rhombohedral ordered In$_{0.6}$Al$_{0.4}$Sb$_{0.6}$As$_{0.4}$ (space group R3m) was studied in GGA-PBEsol (remark: without LO-TO splitting), where its ω$_{max}$(Γ) equals 341 cm^-1.
Within SevenNet-0 (machine-learned potential), rhombohedral Cu$_5$Ge (space group R32) (+2.4% biaxial strain in (0001), no Poisson relaxation) (remark: without LO-TO splitting) is found to have an ω$_{max}$(Γ) of 215 cm^-1.
monoclinic GaAlSSe$_2$ (space group Cc) ((001)-plane biaxial strain: -3%) was studied in r²SCAN (remark: without LO-TO splitting), where its ω$_{max}$(Γ) equals 494 cm^-1.
PbCd3S4 (space group Cm) (+2% biaxial strain in the (100) plane) was studied in GGA-PBEsol (remark: without LO-TO splitting), where its ω$_{max}$(Γ) equals 301 cm^-1.
Within r²SCAN, tetragonal Hf$_8$Rh$_2$AgAu (space group I4/mmm) (-3% biaxial strain in (110), no Poisson relaxation) (remark: without LO-TO splitting) is found to have an ω$_{max}$(Γ) of 191 cm^-1.
monoclinic Ga$_2$S$_3$ (space group Cc) ((001)-plane biaxial strain: +2.4%) was studied in GGA-PBEsol (remark: without LO-TO splitting), where its ω$_{max}$(Γ) equals 389 cm^-1. Measurements on unstrained Ga2S3 (Cc) find a highest zone-centre phonon of 407 cm⁻¹ (powder, Raman scattering).
Within SevenNet-l3i5 (machine-learned potential), tetragonal AgScSnO$_4$ (space group I-4) (remark: without LO-TO splitting) is found to have an ω$_{max}$(Γ) of 708 cm^-1.
quartz (SiO$_2$) (space group P3$_2$21) ([1-100]–[0001] shear strain: +4.5%) was studied in PET-OMAD-S (machine-learned potential) (remark: without LO-TO splitting), where its ω$_{max}$(Γ) equals 1140 cm^-1. Measurements on unstrained SiO2 (P3221) find a highest zone-centre phonon of 1157 cm⁻¹ (1.5 K, infrared reflectivity fit).
Within BEEF-vdW, orthorhombic Ca$_2$MgTe$_2$S (space group Immm) (remark: without LO-TO splitting) is found to have an ω$_{max}$(Γ) of 238 cm^-1.
Within GGA-PBEsol, NbV2Si6 (space group C222) (remark: without LO-TO splitting) is found to have an ω$_{max}$(Γ) of 434 cm^-1.
Within HSE, rhombohedral RuNi (space group R-3m) (remark: without LO-TO splitting) is found to have an ω$_{max}$(Γ) of 205 cm^-1.
Within HSE06+D3, LaFBr2 (space group P63/mmc) (-1.5% uniaxial strain along [11-20]) (remark: without LO-TO splitting) is found to have an ω$_{max}$(Γ) of 317 cm^-1.
orthorhombic Pt$_3$In$_4$ (space group Cmmm) was studied in GGA-PBEsol (remark: without LO-TO splitting), where its ω$_{max}$(Γ) equals 185 cm^-1.
HfSn3Zr4N2 (space group Fmmm) (on the lattice of HfTi3Zr4N2) was studied in r²SCAN (remark: without LO-TO splitting), where its ω$_{max}$(Γ) equals 663 cm^-1.
Within PET-OMat-S (machine-learned potential), hexagonal CsPbCO$_3$F (space group P-6m2) ((0001)-plane biaxial strain: +0.5%) (remark: without LO-TO splitting) is found to have an ω$_{max}$(Γ) of 1384 cm^-1. As measured, unstrained CsPbCO3F (P-6m2) has a highest zone-centre phonon of 1407 cm⁻¹ (vibrational spectroscopy).
Within HSE, orthorhombic LiGaSSe (space group I2$_1$2$_1$2$_1$) ((010)-plane biaxial strain: -1%) (remark: without LO-TO splitting) is found to have an ω$_{max}$(Γ) of 363 cm^-1.
orthorhombic Ti$_2$Co$_2$Al (space group Immm) was studied in r²SCAN (remark: without LO-TO splitting), where its ω$_{max}$(Γ) equals 399 cm^-1.
trigonal In$_2$Ga$_3$AlP$_6$ (space group P3m1) was studied in PET-MAD-S 1.6 (machine-learned potential) (remark: without LO-TO splitting), where its ω$_{max}$(Γ) equals 452 cm^-1.
hexagonal ScPtZn (space group P-62m) was studied in PET-MAD-S 1.6 (machine-learned potential) (remark: without LO-TO splitting), where its ω$_{max}$(Γ) equals 236 cm^-1.
Within MACE-MPA-0 (machine-learned potential), Ba4Hf3SnO12 (space group P4/mmm) (remark: without LO-TO splitting) is found to have an ω$_{max}$(Γ) of 714 cm^-1.
rhombohedral ordered Ge$_{0.625}$Si$_{0.375}$ (space group R3m) (+2.4% strain applied along the [11-20] axis) was studied in GFN1-xTB (tight binding) (remark: without LO-TO splitting), where its ω$_{max}$(Γ) equals 328 cm^-1.
Within r²SCAN, orthorhombic ordered Ba$_{0.5}$Ca$_{0.5}$IrGe$_3$ (space group Amm2) (at 6 GPa) (remark: without LO-TO splitting) is found to have an ω$_{max}$(Γ) of 269 cm^-1.
Within HSE, hexagonal HfTi$_2$ (space group P6/mmm) (remark: without LO-TO splitting) is found to have an ω$_{max}$(Γ) of 189 cm^-1.
Within r²SCAN, CaPd3ZnAl (space group P2/m) (remark: without LO-TO splitting) is found to have an ω$_{max}$(Γ) of 324 cm^-1.
Within MACE-MPA-0 (machine-learned potential), K3TaSeTe3 (space group R3m) (+2.4% uniaxial strain along [1-100], other dimensions held) (remark: without LO-TO splitting) is found to have an ω$_{max}$(Γ) of 270 cm^-1.
orthorhombic MoAl$_2$ (space group Cmcm) was studied in GGA-PBEsol (remark: without LO-TO splitting), where its ω$_{max}$(Γ) equals 424 cm^-1.
Li2SnO3 (space group Cmmm) (-1.2% uniaxial strain along [100]) was studied in PET-OMat-S (machine-learned potential) (remark: without LO-TO splitting), where its ω$_{max}$(Γ) equals 617 cm^-1.
PtNi2Si3 (space group P4/mmm) was studied in r²SCAN (remark: without LO-TO splitting), where its ω$_{max}$(Γ) equals 346 cm^-1.
β-TaNO was studied in r²SCAN (remark: without LO-TO splitting), where its ω$_{max}$(Γ) equals 845 cm^-1. In experiments on it, the highest zone-centre phonon is 835 cm⁻¹ (powder, Raman at ambient conditions).
Within PET-OMat-S (machine-learned potential), rhombohedral In$_4$Ga$_3$P$_3$As$_4$ (space group R3m) (remark: without LO-TO splitting) is found to have an ω$_{max}$(Γ) of 339 cm^-1.
Within r²SCAN+D3(BJ)-ATM, rhombohedral NaLi$_2$SbBr$_6$ (space group R-3) (remark: without LO-TO splitting) is found to have an ω$_{max}$(Γ) of 269 cm^-1.
Within GGA-PBEsol, A15 Nb$_3$Rh (+1% strain applied along the [110] axis) (remark: without LO-TO splitting) is found to have an ω$_{max}$(Γ) of 281 cm^-1.